Simulation summary

r2SCAN gives Cu substituting for Mg in MgHgO2 in R-3m (1 in 13) a lattice constant a of 3.195 Å, a lattice constant c of 18.05 Å, a mean distance from the doped site to its 6 nearest neighbours of 2.102 Å and a change in volume per atom of -0.212 %. PBEsol gives a (110) slab of Ag2GeTe3 in Cmc2_1 (film thickness 19.8 Å) a calculated smallest direct gap of 0.276 eV. SG4 gives an isolated sheet of CdHgAsBr in Pmma (thickness 1 layer) (remark: doubtful: it includes the strain energy of another functional's geometry) a formation energy of -0.30 eV/atom. r2SCAN predicts that Ti6Ag3Au5 in Amm2 (remark: doubtful) has a density of states within about 0.4 eV of the Fermi level of 0.538 states/eV per atom. r2SCAN predicts that Ta4IrRhNi16 in P-1 has a formation energy of -0.23 eV/atom. AM05 gives a Bi-for-Cd substitution in rock-salt CdSe (1-in-16 replacement) (remark: doubtful: it includes the strain energy of another functional's geometry) a substitution energy of -0.29 eV. r2SCAN gives a (010) slab of TiTaO4 in P2/c (film thickness 5.6 Å) a largest spin moment on one atom of 0.699 μB. r2SCAN gives the (001) surface of wolframite-type InVO4 in P2/c (9.8 Å film) an electron affinity of 5.02 eV. v2-sregTM gives a (001) slab of Mg4In4Sn in I4/mmm (film thickness 4.4 Å) a calculated band gap of 0.00 eV. r2SCAN predicts that CaF2-type PtAl2 has a formation energy of -0.97 eV/atom. Experiment gives PtAl2 (Fm-3m) a formation enthalpy of -252 kJ/mol (quoted from the de Boer and Pretorius compilations). HSE06 gives a sheet of Mo3S2Se4 (remark: doubtful) an electron affinity of 3.63 eV. HSE06 predicts that a neutral Pd-on-Cu antisite defect in PdCuSn4 in Fmmm (24-site supercell) has a density of states within about 0.4 eV of the Fermi level of 0.349 states/eV per atom.